Computed values

crystal  symmetry  system  observed  theory  result
K4Mo2O5(O2)3  P1  no spin  -  r2SCAN+rVV10  density 3.29 g/cm³; cohesive energy 4.52 eV/atom
ScAlNb2Te6  P-3m1  -  -  r2SCAN+rVV10  formation energy -0.75 eV per atom
4H-SrMnO3  P63/mmc  -  bulk modulus = 136 GPa (4-layer polytype, powder, compression in nitrogen medium to 40 GPa)  r2SCAN+U  bulk modulus 140 GPa
Sc3GaN4  R-3m  -  -  r²SCAN  volume 10.9 Å³ per atom
cesium lithium magnesium hydride (CsLiMgH4)  P-6  -  -  r²SCAN  net magnetic moment 0.00 μB per atom
bismuth platinum oxide (BiPtO4)  C2/c  -  -  r2SCAN+rVV10  net magnetic moment 0.00 μB per atom
lanthanum titanium copper silicide (LaTiCuSi)  Cmmm  NSP calculation  -  r²SCAN  volume 20.4 Å³ per atom
WNiBe  Pnma  (101) surface, no spin  -  r²SCAN  work function 4.59 eV